anatase HfO2 [I41/amd] by GGA-PBE => lattice constant a 4.006 Å, lattice constant c 10.61 Å, density 8.212 g/cm³, mean distance to the nearest neighbour 2.067 Å, shortest distance between two atoms 2.067 Å [lab value: HfO2 (phase not stated): density 10.108 g/cm³ (X-ray diffraction)]
CoNiSi6V [No. 107] by GGA-PBE => lattice constant a 3.622 Å, lattice constant c 18.85 Å, density 4.527 g/cm³, mean distance to the nearest neighbour 2.342 Å, shortest distance between two atoms 2.281 Å
SnSiGe2 [P3m1], C substituting for Ge (site 1 of 6), 1 in 18 by GGA-PBE => lattice constant a 4.125 Å, lattice constant c 20.35 Å, mean distance from the doped site to its 4 nearest neighbours 2.132 Å, change in volume per atom -3.303 %
GeSn3Te4 [No. 8], arsenic at the tellurium position (As_Te) (site 2 of 3), biaxial ε∥ = +1.2% in (10-10) ({211} in cubic indices), 6.25% As by GGA-PBEsol => lattice constant a 8.738 Å, lattice constant b 8.865 Å, lattice constant c 6.220 Å, mean distance from the doped site to its 6 nearest neighbours 2.947 Å, change in volume per atom -1.020 %
Mg2S3Sn [No. 164] by GGA-PBEsol => lattice constant a 3.788 Å, lattice constant c 9.492 Å
AlH3 [Fd-3m] by GGA-PBE => lattice constant a 9.079 Å [lab value: a = 9.004 Å (powder neutron and synchrotron X-ray diffraction)]
beta-SiZr by GGA-PBEsol => lattice constant a 3.727 Å, lattice constant b 9.879 Å, lattice constant c 3.744 Å [lab value: a = 3.752, b = 9.9, c = 3.749 Å (powder, Debye-Scherrer X-ray diffraction, on the paper's own axes)]
MgO2Zn [No. 156], hydrogen at the oxygen position (H_O) (next to 3 Mg and 1 Zn), 1 of 16 replaced by GGA-PBE => lattice constant a 3.319 Å, lattice constant c 10.49 Å, mean distance from the doped site to its 4 nearest neighbours 2.162 Å, change in volume per atom 1.826 %
Co2FeNi [No. 123], aluminum at the iron position (Al_Fe), doped with 12.5% aluminum by GGA-PBEsol => lattice constant a 3.472 Å, lattice constant c 3.514 Å, mean distance from the doped site to its 12 nearest neighbours 2.490 Å, change in volume per atom 0.227 %
CuLaOS [No. 129], tellurium at the sulfur position (Te_S), 1 of 8 replaced by GGA-PBE => lattice constant a 4.029 Å, lattice constant c 8.645 Å, mean distance from the doped site to its 4 nearest neighbours 2.680 Å, change in volume per atom 2.769 %
RuIr [P-6m2] by GGA-PBEsol => lattice constant a 2.709 Å, lattice constant c 4.310 Å
Hf4SnZr3 [No. 25] by GGA-PBEsol => lattice constant a 3.192 Å, lattice constant b 10.07 Å, lattice constant c 5.418 Å
CoNiSi4 [No. 123], copper at the nickel position (Cu_Ni), 1 of 4 replaced by GGA-PBE => lattice constant a 3.826 Å, lattice constant c 5.392 Å, mean distance from the doped site to its 8 nearest neighbours 2.398 Å, change in volume per atom 1.235 %
AlAs2Ga4P3 [No. 8] by GGA-PBE => lattice constant a 6.854 Å, lattice constant b 19.80 Å, lattice constant c 3.962 Å
FLaMg2Te3 [No. 187], at a (0001) biaxial strain of +1.6%, indices referred to the ordered structure's axes by GGA-PBEsol => lattice constant a 4.290 Å, lattice constant c 11.10 Å
KCaCO3F [P-6m2] by GGA-PBE => lattice constant a 5.151 Å, lattice constant c 4.497 Å [lab value: a = 5.101, c = 4.455 Å (295 K, diffraction)]